Simulation summary

Ga8RuU2 (P4/mmm) / PBEsol (remark: not the ground state) / lattice parameter along the a axis: 4.245 Å / unit-cell edge length c: 10.87 Å / ρ: 9.623 g cm⁻³ / avg. NN distance rNN: 2.745 Å / min. U–1NN distance: 2.923 Å / longest U bond length in the first coordination shell: 3.355 Å; vs experiment: a = 4.293, c = 11.059 Å (diffraction)
SnZrTiSe6 (P312) / r2SCAN+rVV10 / isotropic shear modulus μ (Hill approximation): 18.50 GPa / Young's modulus E in the Hill approximation: 46.82 GPa / single-crystal elastic constant C11: 103.4 GPa / single-crystal elastic constant C12: 35.78 GPa / single-crystal elastic constant C13: 10.93 GPa / single-crystal elastic constant C33: 33.38 GPa